Computed values

| Compound | Space group | Case | Method | Remark | Result | experiment |
|---|---|---|---|---|---|---|
| intermetallic Ca8Pd | Fm-3m, no. 225 | - | DFT (PBEsol) | doubtful | average DOS within approximately ±0.2 eV of the Fermi level 0.975 states/eV per atom; Poisson's ratio νH in the Hill approximation 0.288; isotropic aggregate VP 4.016 km s⁻¹; polycrystalline transverse sound velocity 2.191 km s⁻¹; Debye temperature derived from elastic moduli 217.1 K | - |
| tin lead arsenide (SnPbAs2) | R3m, no. 160 | [11-20]–[1-100] shear strain: +3.6% | rMS-RPBEl | - | average DOS within approximately ±0.2 eV of the Fermi level 0.459 states/eV per atom; average Fermi velocity 7.856 10⁵ m/s | - |
| Ti4CN3 | Cmmm | +1.6% uniaxial strain along [010] | DFT-LDA | - | average DOS within approximately ±0.2 eV of the Fermi level 0.374 states/eV per atom | - |
| intermetallic RuIr3 | Pm-3m, no. 221 | - | DFT (PBEsol) | - | average DOS within approximately ±0.2 eV of the Fermi level 0.940 states/eV per atom; average Fermi velocity 6.663 10⁵ m/s | - |
| intermetallic Pd2Rh2Cu | Cmcm, no. 63 | - | r2SCAN+rVV10 | - | average DOS within approximately ±0.2 eV of the Fermi level 1.522 states/eV per atom | - |
| scandium aluminum gallium oxide (Sc6AlGaO2) | Fmmm, no. 69 | ε = -1.5% along [010], all other strain components zero | hybrid DFT (HSE06) | - | average DOS within approximately ±0.2 eV of the Fermi level 0.402 states/eV per atom; E_strain 2.795 meV atom⁻¹; uniaxial stress σ (positive in tension) -3.649 GPa | - |
| vanadium tungsten cobalt germanide (V3WCo2Ge3) | Amm2, no. 38 | - | DFT (r2SCAN) | - | average DOS within approximately ±0.2 eV of the Fermi level 0.778 states/eV per atom | - |
| intermetallic CoPdAu2Sn4 | C2/m, no. 12 | (100) plane strained biaxially by -2.4%, remaining dimensions unchanged | DFT (r2SCAN) | - | average DOS within approximately ±0.2 eV of the Fermi level 0.458 states/eV per atom; E_strain 19.24 meV atom⁻¹; average in-plane normal stress (+ tensile, − compressive) -6.682 GPa | - |
| intermetallic MgIr2Ga2 | P4/mbm, no. 127 | at a pressure of 6 GPa | WC | - | average DOS within approximately ±0.2 eV of the Fermi level 0.243 states/eV per atom | - |
| VSn2S3Te2Se | Cm, no. 8 | - | DFT-LDA | doubtful | average DOS within approximately ±0.2 eV of the Fermi level 0.467 states/eV per atom | - |
| ZrSeTe | C2/m, no. 12 | ε = +1.6% along [010], all other strain components zero | SOGGA | - | average DOS within approximately ±0.2 eV of the Fermi level 0.139 states/eV per atom | - |
| lanthanum cobalt germanide (LaCoGe2) | Cmcm, no. 63 | - | MS2 | - | average DOS within approximately ±0.2 eV of the Fermi level 0.529 states/eV per atom | - |
| face-centered cubic palladium | - | -0.75% equibiaxial strain in (111) | LAK | - | average DOS within approximately ±0.2 eV of the Fermi level 2.314 states/eV per atom; average Fermi velocity 2.610 10⁵ m/s; E_strain 0.981 meV atom⁻¹; average in-plane normal stress (+ tensile, − compressive) -1.429 GPa | - |
| chromium tantalum niobium carbide (Cr2TaNbC4) | P2/m, no. 10 | - | DFT-LDA | - | average DOS within approximately ±0.2 eV of the Fermi level 0.737 states/eV per atom; spin polarisation in the vicinity of the Fermi level 37.05 %; maximum local spin moment 1.591 μB | - |
| titanium vanadium molybdenum nitride (TiVMo2N4) | P3m1, no. 156 | constrained to the ZrVMo2N4 lattice | rSCAN | - | average DOS within approximately ±0.2 eV of the Fermi level 0.493 states/eV per atom | - |
| nickel | R-3m, no. 166 | - | PBEsol+SOC | - | average DOS within approximately ±0.2 eV of the Fermi level 1.783 states/eV per atom; maximum local spin moment 0.635 μB; magnitude of the largest atomic orbital magnetic moment 0.046 μB | Ni (Fm-3m): ordered moment = 0.6 μB (for Ni, reduced to saturation at 0 K) |